Simulation summary

When trigonal Al1 K1 O8 Se2 [P-3, #147] is calculated with r²SCAN, the frequency of the highest optical mode at q = 0 neglecting LO–TO splitting is 981 cm⁻¹, the scattering efficiency S of the strongest band at Raman shifts from 120 to 400 cm⁻¹ is 60.4 10⁻⁹ per cm and steradian, the total Raman efficiency S<sub>tot</sub> in the 120–400 cm⁻¹ window without LO lines is 139.5 10⁻⁹ per cm and steradian and the area of the dominant Raman band in the 120–400 cm⁻¹ window normalised to the whole-spectrum area is 11 %.

We ran r²SCAN on epsilon-HfH<sub>2</sub> and found that its frequency of the highest optical mode at q = 0 neglecting LO–TO splitting is 1413 cm⁻¹, its frequency of the lowest-lying optical mode is 1022 cm⁻¹ and its partial-Hessian vibrational wavenumber of H (other atoms frozen) is 1191 cm⁻¹.

We ran r²SCAN on tetragonal Al1 Na1 Si1 [P4/nmm, #129] and found that its frequency of the highest optical mode at q = 0 neglecting LO–TO splitting is 414 cm⁻¹, its frequency of the lowest-lying optical mode is 109 cm⁻¹ and its RMS phonon frequency is 224 cm⁻¹.

When tetragonal Cu4 In4 K1 [I4/m, #87] is calculated with r²SCAN, the frequency of the highest optical mode at q = 0 neglecting LO–TO splitting is 214 cm⁻¹, the frequency of the lowest-lying optical mode is 51 cm⁻¹ and the vibrational frequency of potassium moving in phase with its own copies is 68 cm⁻¹.

When orthorhombic S2 Sn1 [Ibam, #72] is calculated with r2SCAN+rVV10, the frequency of the highest optical mode at q = 0 neglecting LO–TO splitting is 401 cm⁻¹, the position of the strongest Raman peak is 355 cm⁻¹, the dS/dΩ of the strongest Raman line with ω > 50 cm⁻¹ is 2952.9 10⁻⁹ per cm and steradian, the combined scattering efficiency of all Raman peaks above 50 cm⁻¹ (longitudinal optical phonons omitted) is 5195.4 10⁻⁹ per cm and steradian and the Raman peak area ratio A<sub>strongest</sub>/A<sub>total</sub> for non-LO modes above 50 cm⁻¹ is 57 %. Measurements on S2 Sn1 (P-3m1) find a highest zone-centre phonon of 339 cm⁻¹ (single crystal, room-temperature far-infrared reflectivity).

When LiNbO3-type ZnTiO<sub>3</sub> [R3c, #161] is calculated with r²SCAN, the frequency of the highest optical mode at q = 0 neglecting LO–TO splitting is 783 cm⁻¹, the wavenumber of the most intense Raman band in the 120–400 cm⁻¹ region is 279 cm⁻¹, the scattering efficiency S of the strongest band at Raman shifts from 120 to 400 cm⁻¹ is 803.6 10⁻⁹ per cm and steradian, the total Raman efficiency S<sub>tot</sub> in the 120–400 cm⁻¹ window without LO lines is 2636.7 10⁻⁹ per cm and steradian and the area of the dominant Raman band in the 120–400 cm⁻¹ window normalised to the whole-spectrum area is 18 %.

When cubic Cs2 F6 Zr1 [Fm-3m, #225] is calculated with PBEsol, the frequency of the highest optical mode at q = 0 neglecting LO–TO splitting is 568 cm⁻¹.

When hexagonal Li1 Si8 [P-6m2, #187] is calculated with r²SCAN, the frequency of the highest optical mode at q = 0 neglecting LO–TO splitting is 491 cm⁻¹, the frequency of the lowest-lying optical mode is 99 cm⁻¹ and the RMS phonon frequency is 332 cm⁻¹.

When scheelite ZrGeO<sub>4</sub> is calculated with r²SCAN, the frequency of the highest optical mode at q = 0 neglecting LO–TO splitting is 794 cm⁻¹, the wavenumber of the most intense Raman band in the 120–400 cm⁻¹ region is 373 cm⁻¹, the scattering efficiency S of the strongest band at Raman shifts from 120 to 400 cm⁻¹ is 129.2 10⁻⁹ per cm and steradian, the total Raman efficiency S<sub>tot</sub> in the 120–400 cm⁻¹ window without LO lines is 223.4 10⁻⁹ per cm and steradian and the area of the dominant Raman band in the 120–400 cm⁻¹ window normalised to the whole-spectrum area is 26 %. In the lab, ZrGeO4 (I41/a) shows a highest zone-centre phonon of 802 cm⁻¹ (powder, Raman spectroscopy).

When CaI2 [P-3m1] is calculated with r2SCAN+rVV10, the frequency of the highest optical mode at q = 0 neglecting LO–TO splitting is 208 cm⁻¹, the scattering efficiency S of the strongest band at Raman shifts from 120 to 400 cm⁻¹ is 0.0 10⁻⁹ per cm and steradian and the total Raman efficiency S<sub>tot</sub> in the 120–400 cm⁻¹ window without LO lines is 0.0 10⁻⁹ per cm and steradian.

We ran r²SCAN on matlockite (PbClF) and found that its frequency of the highest optical mode at q = 0 neglecting LO–TO splitting is 293 cm⁻¹, its wavenumber of the most intense Raman band in the 120–400 cm⁻¹ region is 163 cm⁻¹, its scattering efficiency S of the strongest band at Raman shifts from 120 to 400 cm⁻¹ is 174.6 10⁻⁹ per cm and steradian, its total Raman efficiency S<sub>tot</sub> in the 120–400 cm⁻¹ window without LO lines is 388.0 10⁻⁹ per cm and steradian and its area of the dominant Raman band in the 120–400 cm⁻¹ window normalised to the whole-spectrum area is 38 %.

When tetragonal Ca1 Cu1 Li7 [P4mm, #99] is calculated with r²SCAN, the frequency of the highest optical mode at q = 0 neglecting LO–TO splitting is 365 cm⁻¹, the frequency of the lowest-lying optical mode is 88 cm⁻¹ and the vibrational frequency of calcium moving in phase with its own copies is 124 cm⁻¹.

When trigonal Ag1 Lu2 Na1 O4 [P-3m1, #164] is calculated with r²SCAN, the frequency of the highest optical mode at q = 0 neglecting LO–TO splitting is 628 cm⁻¹, the position of the strongest Raman peak is 615 cm⁻¹, the dS/dΩ of the strongest Raman line with ω > 50 cm⁻¹ is 118.9 10⁻⁹ per cm and steradian, the combined scattering efficiency of all Raman peaks above 50 cm⁻¹ (longitudinal optical phonons omitted) is 248.1 10⁻⁹ per cm and steradian and the Raman peak area ratio A<sub>strongest</sub>/A<sub>total</sub> for non-LO modes above 50 cm⁻¹ is 48 %.

We ran r2SCAN+rVV10 on ramsdellite-type TiO<sub>2</sub> and found that its frequency of the highest optical mode at q = 0 neglecting LO–TO splitting is 875 cm⁻¹, its wavenumber of the most intense Raman band in the 120–400 cm⁻¹ region is 261 cm⁻¹, its scattering efficiency S of the strongest band at Raman shifts from 120 to 400 cm⁻¹ is 1444.0 10⁻⁹ per cm and steradian, its total Raman efficiency S<sub>tot</sub> in the 120–400 cm⁻¹ window without LO lines is 4205.0 10⁻⁹ per cm and steradian and its area of the dominant Raman band in the 120–400 cm⁻¹ window normalised to the whole-spectrum area is 25 %. Experimentally, TiO2 (rutile, P42/mnm) has a highest zone-centre phonon of 826 cm⁻¹ (single crystal, B2g mode).

When orthorhombic F4 O2 Sc1 Ta1 [Amm2, #38] is calculated with r2SCAN+rVV10, the frequency of the highest optical mode at q = 0 neglecting LO–TO splitting is 637 cm⁻¹, the wavenumber of the most intense Raman band in the 120–400 cm⁻¹ region is 252 cm⁻¹, the scattering efficiency S of the strongest band at Raman shifts from 120 to 400 cm⁻¹ is 578.0 10⁻⁹ per cm and steradian, the total Raman efficiency S<sub>tot</sub> in the 120–400 cm⁻¹ window without LO lines is 1858.6 10⁻⁹ per cm and steradian and the area of the dominant Raman band in the 120–400 cm⁻¹ window normalised to the whole-spectrum area is 19 %.

When trigonal C2 Co1 Na1 O6 [P-31c, #163] is calculated with r²SCAN, the frequency of the highest optical mode at q = 0 neglecting LO–TO splitting is 1436 cm⁻¹, the position of the strongest IR band is 1387 cm⁻¹, the relative contribution of the strongest band to the total infrared intensity is 85 %, the band strength A of the most intense infrared absorption is 7935 km/mol per formula unit and the volume-normalised total infrared band strength is 95.71 km/mol per Å³.

When orthorhombic Br1 F1 Ge1 [P2<sub>1</sub>2<sub>1</sub>2<sub>1</sub>, #19] is calculated with r2SCAN+rVV10, the frequency of the highest optical mode at q = 0 neglecting LO–TO splitting is 439 cm⁻¹, the wavenumber of the most intense Raman band in the 120–400 cm⁻¹ region is 199 cm⁻¹, the scattering efficiency S of the strongest band at Raman shifts from 120 to 400 cm⁻¹ is 1089.3 10⁻⁹ per cm and steradian, the total Raman efficiency S<sub>tot</sub> in the 120–400 cm⁻¹ window without LO lines is 1600.9 10⁻⁹ per cm and steradian and the area of the dominant Raman band in the 120–400 cm⁻¹ window normalised to the whole-spectrum area is 38 %.

When orthorhombic F5 Rb2 Sb1 [Cmcm, #63] is calculated with r²SCAN, the frequency of the highest optical mode at q = 0 neglecting LO–TO splitting is 541 cm⁻¹, the wavenumber of the most intense Raman band in the 120–400 cm⁻¹ region is 383 cm⁻¹, the scattering efficiency S of the strongest band at Raman shifts from 120 to 400 cm⁻¹ is 12.2 10⁻⁹ per cm and steradian, the total Raman efficiency S<sub>tot</sub> in the 120–400 cm⁻¹ window without LO lines is 36.4 10⁻⁹ per cm and steradian and the area of the dominant Raman band in the 120–400 cm⁻¹ window normalised to the whole-spectrum area is 13 %.

When trigonal Li2 O6 Te1 W1 [P3, #143] is calculated with r2SCAN+rVV10, the frequency of the highest optical mode at q = 0 neglecting LO–TO splitting is 931 cm⁻¹, the wavenumber of the most intense Raman band in the 120–400 cm⁻¹ region is 365 cm⁻¹, the scattering efficiency S of the strongest band at Raman shifts from 120 to 400 cm⁻¹ is 509.6 10⁻⁹ per cm and steradian, the total Raman efficiency S<sub>tot</sub> in the 120–400 cm⁻¹ window without LO lines is 2350.8 10⁻⁹ per cm and steradian and the area of the dominant Raman band in the 120–400 cm⁻¹ window normalised to the whole-spectrum area is 13 %.

When phase III KNO<sub>3</sub> is calculated with r²SCAN, the frequency of the highest optical mode at q = 0 neglecting LO–TO splitting is 1373 cm⁻¹, the wavenumber of the most intense Raman band in the 120–400 cm⁻¹ region is 138 cm⁻¹, the scattering efficiency S of the strongest band at Raman shifts from 120 to 400 cm⁻¹ is 147.7 10⁻⁹ per cm and steradian, the total Raman efficiency S<sub>tot</sub> in the 120–400 cm⁻¹ window without LO lines is 188.5 10⁻⁹ per cm and steradian and the area of the dominant Raman band in the 120–400 cm⁻¹ window normalised to the whole-spectrum area is 57 %.

We ran r²SCAN on monoclinic Cl3 Ge1 Rb1 [P2<sub>1</sub>/m, #11] and found that its frequency of the highest optical mode at q = 0 neglecting LO–TO splitting is 324 cm⁻¹, its wavenumber of the most intense Raman band in the 120–400 cm⁻¹ region is 252 cm⁻¹, its scattering efficiency S of the strongest band at Raman shifts from 120 to 400 cm⁻¹ is 331.3 10⁻⁹ per cm and steradian, its total Raman efficiency S<sub>tot</sub> in the 120–400 cm⁻¹ window without LO lines is 709.3 10⁻⁹ per cm and steradian and its area of the dominant Raman band in the 120–400 cm⁻¹ window normalised to the whole-spectrum area is 43 %.

When orthorhombic Cu1 H3 Zr1 [Cmcm, #63] is calculated with r²SCAN, the frequency of the highest optical mode at q = 0 neglecting LO–TO splitting is 1339 cm⁻¹, the frequency of the lowest-lying optical mode is 128 cm⁻¹ and the vibrational frequency of hydrogen moving in phase with its own copies is 1018 cm⁻¹.

When tetragonal Ge1 O4 Th1 [I4<sub>1</sub>/a, #88] is calculated with r²SCAN, the frequency of the highest optical mode at q = 0 neglecting LO–TO splitting is 774 cm⁻¹, the wavenumber of the most intense Raman band in the 700–1400 cm⁻¹ region is 774 cm⁻¹, the scattering efficiency S of the strongest band at Raman shifts from 700 to 1400 cm⁻¹ is 92.6 10⁻⁹ per cm and steradian, the total Raman efficiency S<sub>tot</sub> in the 700–1400 cm⁻¹ window without LO lines is 92.6 10⁻⁹ per cm and steradian and the area of the dominant Raman band in the 700–1400 cm⁻¹ window normalised to the whole-spectrum area is 20 %.

We ran r²SCAN on orthorhombic ordered NaZnAs<sub>0.5</sub>P<sub>0.5</sub> [Pmmn, #59] and found that its frequency of the highest optical mode at q = 0 neglecting LO–TO splitting is 350 cm⁻¹.

When elpasolite Cs2NaYBr6 [Fm-3m] is calculated with r2SCAN+rVV10, the frequency of the highest optical mode at q = 0 neglecting LO–TO splitting is 207 cm⁻¹, the wavenumber of the most intense Raman band in the 120–400 cm⁻¹ region is 185 cm⁻¹, the scattering efficiency S of the strongest band at Raman shifts from 120 to 400 cm⁻¹ is 39.4 10⁻⁹ per cm and steradian, the total Raman efficiency S<sub>tot</sub> in the 120–400 cm⁻¹ window without LO lines is 45.2 10⁻⁹ per cm and steradian and the area of the dominant Raman band in the 120–400 cm⁻¹ window normalised to the whole-spectrum area is 18 %.

When monoclinic Cs1 Ga1 Se2 [C2/c, #15] is calculated with r²SCAN, the frequency of the highest optical mode at q = 0 neglecting LO–TO splitting is 288 cm⁻¹, the wavenumber of the most intense Raman band in the 120–400 cm⁻¹ region is 204 cm⁻¹, the scattering efficiency S of the strongest band at Raman shifts from 120 to 400 cm⁻¹ is 618.0 10⁻⁹ per cm and steradian, the total Raman efficiency S<sub>tot</sub> in the 120–400 cm⁻¹ window without LO lines is 812.6 10⁻⁹ per cm and steradian and the area of the dominant Raman band in the 120–400 cm⁻¹ window normalised to the whole-spectrum area is 45 %.

When rhombohedral B2 Ca1 O6 Zr1 [R-3, #148] is calculated with r²SCAN, the frequency of the highest optical mode at q = 0 neglecting LO–TO splitting is 1239 cm⁻¹, the wavenumber of the most intense Raman band in the 120–400 cm⁻¹ region is 384 cm⁻¹, the scattering efficiency S of the strongest band at Raman shifts from 120 to 400 cm⁻¹ is 62.5 10⁻⁹ per cm and steradian, the total Raman efficiency S<sub>tot</sub> in the 120–400 cm⁻¹ window without LO lines is 84.8 10⁻⁹ per cm and steradian and the area of the dominant Raman band in the 120–400 cm⁻¹ window normalised to the whole-spectrum area is 30 %.

We ran r²SCAN on B2C2O7 [R32] and found that its frequency of the highest optical mode at q = 0 neglecting LO–TO splitting is 1620 cm⁻¹.

When tetragonal Ga1 O4 P1 [I-4, #82] is calculated with r²SCAN, the frequency of the highest optical mode at q = 0 neglecting LO–TO splitting is 1063 cm⁻¹, the position of the strongest Raman peak is 404 cm⁻¹, the dS/dΩ of the strongest Raman line with ω > 50 cm⁻¹ is 84.7 10⁻⁹ per cm and steradian, the combined scattering efficiency of all Raman peaks above 50 cm⁻¹ (longitudinal optical phonons omitted) is 156.2 10⁻⁹ per cm and steradian and the Raman peak area ratio A<sub>strongest</sub>/A<sub>total</sub> for non-LO modes above 50 cm⁻¹ is 54 %.

We ran r2SCAN+rVV10 on BaSeO3 [P21/m] and found that its frequency of the highest optical mode at q = 0 neglecting LO–TO splitting is 805 cm⁻¹, its wavenumber of the most intense Raman band in the 700–1400 cm⁻¹ region is 805 cm⁻¹, its scattering efficiency S of the strongest band at Raman shifts from 700 to 1400 cm⁻¹ is 219.7 10⁻⁹ per cm and steradian, its total Raman efficiency S<sub>tot</sub> in the 700–1400 cm⁻¹ window without LO lines is 367.2 10⁻⁹ per cm and steradian and its area of the dominant Raman band in the 700–1400 cm⁻¹ window normalised to the whole-spectrum area is 39 %.

We ran r²SCAN on orthorhombic I1 K1 O3 [P2<sub>1</sub>2<sub>1</sub>2<sub>1</sub>, #19] and found that its frequency of the highest optical mode at q = 0 neglecting LO–TO splitting is 797 cm⁻¹, its wavenumber of the most intense Raman band in the 700–1400 cm⁻¹ region is 757 cm⁻¹, its scattering efficiency S of the strongest band at Raman shifts from 700 to 1400 cm⁻¹ is 1294.4 10⁻⁹ per cm and steradian, its total Raman efficiency S<sub>tot</sub> in the 700–1400 cm⁻¹ window without LO lines is 2401.5 10⁻⁹ per cm and steradian and its area of the dominant Raman band in the 700–1400 cm⁻¹ window normalised to the whole-spectrum area is 39 %.

We ran r²SCAN on YBi2O4Cl [P4/mmm] and found that its frequency of the highest optical mode at q = 0 neglecting LO–TO splitting is 549 cm⁻¹, its position of the strongest Raman peak is 125 cm⁻¹, its dS/dΩ of the strongest Raman line with ω > 50 cm⁻¹ is 289.2 10⁻⁹ per cm and steradian, its combined scattering efficiency of all Raman peaks above 50 cm⁻¹ (longitudinal optical phonons omitted) is 761.6 10⁻⁹ per cm and steradian and its Raman peak area ratio A<sub>strongest</sub>/A<sub>total</sub> for non-LO modes above 50 cm⁻¹ is 38 %.